DFT results

| compound | symmetry | system | functional | remark | result | experimental value |
|---|---|---|---|---|---|---|
| PdTeSe | P2₁/m | - | DFT-r2SCAN | - | total EPC strength λ 0.487; electron mean free path λ (300 K) 6.084 nm | - |
| TaHf₂Mo₃Al₂ | C2 | - | DFT-PBEsol | doubtful | total EPC strength λ 1.793; electron mean free path λ (300 K) 0.947 nm | - |
| TiTaWRh | F-43m | - | DFT-PBEsol | - | total EPC strength λ 0.161; electron mean free path λ (300 K) 16.82 nm | - |
| HfCuPtPd | Pmmm | - | DFT-r2SCAN | - | total EPC strength λ 0.493; electron mean free path λ (300 K) 4.019 nm | - |
| TiMoN | Imma | - | DFT-r2SCAN | - | total EPC strength λ 0.684; electron mean free path λ (300 K) 2.793 nm | - |
| Hf₂ZrPt | P4/mmm | - | DFT-PBEsol | doubtful | total EPC strength λ 0.564 | - |
| V₂AlC MAX phase | - | biaxial ε∥ = -0.5%, (10-10) plane | DFT-PBEsol | - | total EPC strength λ 0.255; electron mean free path λ (300 K) 8.352 nm | - |
| Zr₃Pd | Pm-3n | - | DFT-PBEsol | doubtful | total EPC strength λ 1.189; electron mean free path λ (300 K) 1.495 nm | - |
| WVSiGe₃ | Amm2 | - | DFT-r2SCAN | - | total EPC strength λ 0.225; electron mean free path λ (300 K) 10.12 nm | - |
| RuCu₂ | Cmcm | - | DFT-r2SCAN | - | total EPC strength λ 0.331; electron mean free path λ (300 K) 4.542 nm | - |
| β-WP₂ | - | +2.25% [010]/[100] shear strain | DFT-r2SCAN | - | total EPC strength λ 0.191; electron mean free path λ (300 K) 16.39 nm | - |
| Ca₂AgAu | Amm2 | - | DFT-r2SCAN | - | total EPC strength λ 0.310; electron mean free path λ (300 K) 11.32 nm | - |
| NbW₂Mo | Fm-3m | - | DFT-PBEsol | doubtful: two programs disagree under PBEsol | total EPC strength λ 0.295 | - |
| Nb₂CuSn | P4/mmm | - | DFT-r2SCAN | doubtful | total EPC strength λ 0.468 | - |
| Ti₃VSi₂ | Cmmm | - | DFT-r2SCAN | - | total EPC strength λ 0.470; electron mean free path λ (300 K) 3.020 nm | - |
| In | I4/mmm | +1.6% uniaxial strain along [110], other dimensions held | DFT-PBEsol | - | total EPC strength λ 0.910; electron mean free path λ (300 K) 9.475 nm | unstrained In (fct, I4/mmm): electron–phonon coupling constant = 0.834 (tunnelling spectroscopy) |
| InTiZnGa | Pmmm | - | DFT-r2SCAN | - | total EPC strength λ 0.183; electron mean free path λ (300 K) 16.92 nm | - |
| VMo₃ | Fm-3m | fixed NbMo₃ cell | DFT-r2SCAN | - | total EPC strength λ 0.284; electron mean free path λ (300 K) 13.71 nm | - |
| Au | - | +1% axial strain in the [110] direction | DFT-PBEsol | - | total EPC strength λ 0.170; electron mean free path λ (300 K) 35.88 nm | unstrained Au (Fm-3m): electron–phonon coupling constant = 0.13 (femtosecond pump-probe reflectivity) |
| Y₂PtP | Amm2 | fixed Ca₂PtP cell | DFT-r2SCAN | - | total EPC strength λ 0.429; electron mean free path λ (300 K) 4.260 nm | - |
| Hf3TaN4 | Pmm2 | - | DFT-PBEsol | - | total EPC strength λ 0.419; electron mean free path λ (300 K) 7.177 nm | - |
| IrCu₂Al₄ | Cmmm | - | DFT-r2SCAN | - | total EPC strength λ 0.236; electron mean free path λ (300 K) 20.34 nm | - |
| La₂ZnSi | Pmc2₁ | - | DFT-PBEsol | doubtful | total EPC strength λ 0.980; electron mean free path λ (300 K) 1.230 nm | - |
| TiMo₃ | Fm-3m | - | DFT-PBEsol | - | total EPC strength λ 0.343; electron mean free path λ (300 K) 9.772 nm | - |
| Heusler ScPd₂Sn | - | - | DFT-PBEsol | - | total EPC strength λ 0.790; electron mean free path λ (300 K) 3.406 nm | electron–phonon coupling constant = 0.52 (polycrystal, by McMillan's formula, inverted McMillan formula from Tc and the Debye temperature) |
| CaAg₃Al₂ | Cmmm | - | DFT-r2SCAN | - | total EPC strength λ 0.306; electron mean free path λ (300 K) 13.50 nm | - |
| PtGe2 | Pnnm | - | DFT-r2SCAN | - | total EPC strength λ 0.447; electron mean free path λ (300 K) 6.895 nm | - |
| Nb₃Ru₂Mo | Amm2 | - | DFT-r2SCAN | - | total EPC strength λ 0.646; electron mean free path λ (300 K) 3.914 nm | - |
| HfIrSn | F-43m | - | DFT-r2SCAN | - | total EPC strength λ 0.749; electron mean free path λ (300 K) 2.089 nm | - |
| Y₂RhCdAl₄ | Amm2 | - | DFT-r2SCAN | - | total EPC strength λ 0.359; electron mean free path λ (300 K) 7.112 nm | - |
| Au₇Rh | Fm-3m | fixed Ir₇Rh cell | DFT-r2SCAN | - | total EPC strength λ 0.120; electron mean free path λ (300 K) 29.63 nm | - |
| ZrVCu | Imma | - | DFT-PBEsol | doubtful | total EPC strength λ 1.803; electron mean free path λ (300 K) 0.844 nm | - |